| Compound | Space group | Theory | Result | experimental value |
|---|---|---|---|---|
| NaLi2BiCl6 | No. 146 | PBEsol | reciprocal of the direction-averaged inverse hole effective mass 2.093 m_e; Hill shear modulus 10.24 GPa; polycrystalline Young's modulus (Hill) 26.79 GPa; elastic constant C11 39.54 GPa; elastic constant C12 19.48 GPa | - |
| Nb3CN2 | No. 38 | MACE-MPA-0 (machine-learned potential) | formation enthalpy -0.7 eV atom⁻¹ | - |
| ytterbium oxide selenide | No. 164 | PBEsol | unit-cell edge length a 3.713 Å; density 9.261 g/cm3; ⟨dNN⟩ 2.355 Å | a = 3.761, c = 6.697 Å (diffraction) |
| Ga3BAsBi3 | No. 8 | PET-OMAD-S (machine-learned potential) | K0 52 GPa | - |